Simulation summary

When ZrIr3B2 (P6/mmm) is calculated with DFT (r2SCAN), the volume is 12.9 Å³ per atom.
When Li3LaAs2 (P-3m1, No. 164) is calculated with r2SCAN+rVV10, the volume is 19.1 Å³ per atom.
When Rb2WBr6 (P4/mnc, No. 128) is calculated with r2SCAN+U+rVV10, the volume is 32.0 Å³ per atom. When Rb2WBr6 (Fm-3m) is measured, the volume is 32.06 Å³/atom (diffraction).
We ran DFT (PBE) on KBOS (C2, No. 5) and found that its volume is 23.7 Å³ per atom.
We ran DFT (r2SCAN) on CaVSiO5 (P21/c, No. 14) and found that its volume is 11.3 Å³ per atom.
We ran r2SCAN+rVV10 on Ta4SiTe4 (I4/mmm, No. 139) and found that its volume is 31.9 Å³ per atom. Measurements on Ta4SiTe4 (Pbam) find a volume of 25.67 Å³/atom (diffraction).
When B-V2O5 (C2/c) is calculated with r2SCAN+rVV10, the volume is 10.1 Å³ per atom. In experiments on V2O5 (Pmmn), the volume is 12.80 Å³/atom (292 K, diffraction).
We ran r2SCAN+U on Ti2VO5 (C2/c, No. 15) and found that its volume is 10.7 Å³ per atom.